| Compound | Space group | System | Theory | Remark | Result | experimental value |
|---|---|---|---|---|---|---|
| tetragonal barium molybdate | - | - | PBE+D3 | - | cell length a 5.614 angstrom; lattice parameter c 12.783 angstrom | a = 5.56, c = 12.76 Å (scheelite) |
| cesium triborate | P2₁2₁2₁ | at the r²SCAN equilibrium geometry | G₀W₀@r2SCAN | - | calculated direct gap E_g^dir 8.86 eV | optical gap 7.42 eV (absorption edge) |
| 2H-SnS2 | P-3m1 | - | DFT-LDA | - | optical dielectric constant 8.92 | electronic permittivity 5.7 (along c) |
| orthorhombic silicon diselenide | Ibam | - | DFT (r2SCAN) | - | average volume per atom 30.5 Å3/atom | volume 28.25 Å³/atom (diffraction) |
| tetragonal Nb₅Ge₃ | - | - | DFT (PBEsol) | - | formation enthalpy -0.55 eV/atom | - |
| Pb₃Bi(PO₄)₃ | Cc | - | BEEF-vdW | - | calculated bandgap energy 3.70 eV | - |
| rubidium hexafluorozirconate | P3̄m1 | - | DFT (r2SCAN) | - | average volume per atom 17.2 Å3/atom | volume 17.60 Å³/atom (diffraction) |
| A15 triniobium aluminide | Pm3̄n | - | DFT (r2SCAN) | - | average volume per atom 17.4 Å3/atom | - |
| wurtzite-stannite copper cadmium germanium sulfide | - | at the r²SCAN equilibrium geometry | HISS | - | calculated bandgap energy 2.22 eV | band gap 2.05 eV (orthorhombic wurtzite-like, quoted from earlier experiment) |
| Er | P63/mmc | - | DFT (PBE) | - | bulk modulus K 44 GPa | bulk modulus 44.4 GPa (hcp, 300 K) |
| rock-salt CrN | Fm-3m | - | rVV10 | - | G_iso 148 GPa; Young's modulus of a randomly oriented polycrystal 369 GPa; isotropic Poisson ratio ν 0.247 | Young's modulus 400 GPa (298 K); CrN (Fm-3m): Poisson's ratio 0.22 (film) |
| cubic gallium nitride | - | - | PBE0 | - | formation enthalpy -0.56 eV/atom | GaN (P63mc): formation enthalpy -160 kJ/mol (298 K, thermochemical tables) |
| orthorhombic gadolinium scandate | - | - | HSEsol | in its own antiferromagnetic order | net magnetization 0.00 μ_B/atom | - |
| orthorhombic cadmium stannate | - | - | optB86b-vdW | - | average volume per atom 12.8 Å3/atom | volume 12.51 Å³/atom (diffraction) |
| Nd₃Ni₁₃B₂ | P6/mmm | - | vdW-DF2 | - | average volume per atom 14.4 Å3/atom | volume 13.14 Å³/atom (diffraction) |
| europium iron garnet | Ia3̄d | - | revPBE | - | bulk modulus K 120 GPa | bulk modulus 155 GPa (garnet, single crystal, 298 K, from single-crystal stiffnesses) |